DFT results

At the r2SCAN-L level, NiPt2Cu5 [#47] (remark: doubtful: it includes the strain energy of another functional's geometry) shows a ΔE_f of -0.1 eV per atom. At the vdW-DF3-opt2 level, silicon monotelluride [#5] (+0.5% strain applied along the [100] axis) shows a mean atomic volume of 31 Å3/atom. At the DFT (LDA) level, carbon diselenide [#136] (under an applied pressure of 4 GPa) shows a mean atomic volume of 21 Å3/atom. At the DFT-HSE06 level, Lu3CP [#63] shows a Debye temperature from elastic constants of 323.2 K. According to DFT (LDA), A15 Ti3Ir (+1% strain applied along the [001] axis) has a mean atomic volume of 15 Å3/atom. When unstrained Ti3Ir (Pm-3n) is measured, the volume is 15.64 Å³/atom (diffraction). According to DFT-r2SCAN, Mn4Fe3Ni [P-4m2] has a magnetic moment per atom of 2.4 μB per atom. According to DFT-PBEsol, TaPb2 [Fddd] (+3% uniaxial strain along [010], other dimensions held) has a calculated bandgap energy of 0.0 eV. According to DFT-r2SCAN, Ba3Nb2SnO9 [P-3m1] (-1% biaxial strain in the (10-10) plane) has a density of states within about 0.4 eV of the Fermi energy of 0.287 states/eV per atom, a strain energy E_s of 3.146 meV atom⁻¹ and a ⟨σ_∥⟩ (tension positive) of -3.236 GPa. At the WC level, Pt6HfGe4 [#187] shows a calculated bandgap energy of 0.0 eV. At the DFT-PBEsol level, SiZrGe2O8 [#111] shows a ΔE_f of -2.3 eV per atom. According to DFT (LDA), Sr2Zr2N5 [#123] has a density of states within about 0.2 eV of the Fermi energy of 0.532 states/eV per atom, a G_H of 37.77 GPa, an isotropic Young's modulus in the Voigt–Reuss–Hill (VRH) scheme of 103.1 GPa, an elastic modulus C11 of 191.1 GPa, an elastic modulus C12 of 112.5 GPa and an elastic modulus C13 of 96.95 GPa. At the DFT (LDA) level, Fe3Ir [#123] (under biaxial strain of +2.4% in the (001) plane) shows a density of states within about 0.2 eV of the Fermi energy of 0.957 states/eV per atom, an average Fermi velocity of 2.904 10⁵ m/s, a spin polarization near E_F of -8.30 % and a max. atomic spin moment m_s of 2.603 μB.